* TiPt3Si3Ge (space group Pm, monoclinic), +2% strain along [010], no Poisson relaxation: PBE ⟨dNN⟩ 2.474 angstrom, minimum first-shell distance around Pt 2.422 angstrom, maximum first-shell bond length around platinum 2.934 angstrom
* W2MoO9 (space group Cmmm, orthorhombic), +0.75% (001) biaxial strain: PBE lattice parameter a 7.515 angstrom, b-axis lattice constant 12.99 angstrom, lattice constant c 3.826 angstrom, density ρ 5.404 g/cm³, ⟨dNN⟩ 1.920 angstrom, minimum first-shell distance around Mo 1.913 angstrom
* ordered Ba0.5Ca0.5RuO3 (space group Amm2, orthorhombic): AM05 N(E) within ~0.2 eV of EF 0.571 states/eV per atom, spin polarisation near the Fermi level 7.36 %, maximum spin magnetic moment on a single atom 1.141 μB
* ordered GaTe0.5Se0.5 (space group R3m, rhombohedral): LDA theoretical lowest direct bandgap 0.222 eV [measured: GaTe0.5Se0.5 (alloy, monoclinic, C2/m): band gap = 1.8 eV (nanostructure, photoluminescence)]
* EuZn2Ge2 (space group P4/nmm, tetragonal): PBEsol volume 19 Å³ per atom
* HfSSe (space group P3m1, trigonal): rSCAN (remark: doubtful: it includes the strain energy of another functional's geometry) heat of formation -1.7 eV atom⁻¹
* ScCu2InO4 (space group C2/m, monoclinic), -3% (010) biaxial strain: LDA theoretical bandgap energy 1.3 eV
* Mg4Zn3O7 (space group R-3m, rhombohedral), -1.2% (0001) biaxial strain: PBE volume 10 Å³ per atom
* PbSi7C8 (space group R3m): PBEsol lattice parameter a 3.151 angstrom, lattice constant c 62.37 angstrom, density ρ 4.645 g/cm³, ⟨dNN⟩ 1.896 angstrom, minimum first-shell distance around Pb 2.113 angstrom, maximum first-shell bond length around lead 2.279 angstrom
* TaMo (space group Cmmm), +1.6% biaxial strain in the (001) plane: optB88-vdW theoretical bandgap energy 0.0 eV
* Ca3FeCu2Pb3 (space group Imm2): PBE maximum spin magnetic moment on a single atom 2.710 μB
* ZnPbS2 (space group P4mm, tetragonal), 3 GPa: rev-vdW-DF2 volume 21 Å³ per atom